First-principles data

DFT (PBE) run on LiC (Immm) finished: mean atomic volume = 11.8 Å3/atom [measured: volume = 11.99 Å³/atom (diffraction)]
revPBE run on Pt2Ni2GeSi3 (Pm), -0.8% biaxial strain in the (001) plane finished: electronic DOS in a window of about ±0.2 eV centered on the Fermi energy = 0.352 states/eV per atom
DFT-LDA run on cubic LiI, pressure: 3 GPa finished: calculated direct gap E_g,dir = 4.775 eV [measured: LiI (rock salt, Fm-3m) at ambient pressure: band gap = 6.1 eV (mostly low-temperature values)]
DFT (PBEsol) run on cubic perovskite CaNbO3 (remark: without LO-TO splitting) finished: maximum zone-center phonon frequency (no LO-TO splitting) = 662 cm-1